How well do first-principles methods describe LiSr4B3N6 (Im-3m)?

Lattice constant a: calculated: HSE06 hybrid DFT 7.45 Å; r2SCAN meta-GGA 7.445 Å | lab: 7.456 Å (diffraction)
Volume: calculated: HSE06 hybrid DFT 14.72 Å³/atom; r2SCAN0 14.66 Å³/atom; SevenNet-l3i5 (machine-learned potential) 15.02 Å³/atom; DFT-LDA 13.9 Å³/atom; r2SCAN+SOC 14.74 Å³/atom; PET-OMat-S+D3(BJ) (machine-learned potential) 14.58 Å³/atom; optB88-vdW 14.85 Å³/atom; DFT (PBEsol) 14.45 Å³/atom; r2SCAN meta-GGA 14.74 Å³/atom; BEEF-vdW 15.17 Å³/atom; PET-OMAD-S (machine-learned potential) 14.38 Å³/atom; SCAN 14.71 Å³/atom; r2SCAN+rVV10 14.57 Å³/atom; DFT (PBE) 14.96 Å³/atom | lab: 14.80 Å³/atom (diffraction)
Density: calculated: r2SCAN+rVV10 3.86 g/cm³; DFT (PBEsol) 3.91 g/cm³; r2SCAN meta-GGA 3.81 g/cm³; DFT (PBE) 3.76 g/cm³; HSE06 hybrid DFT 3.806 g/cm³; HSEsol 3.92 g/cm³ | lab: 3.797 g/cm³ (cubic, X-ray density)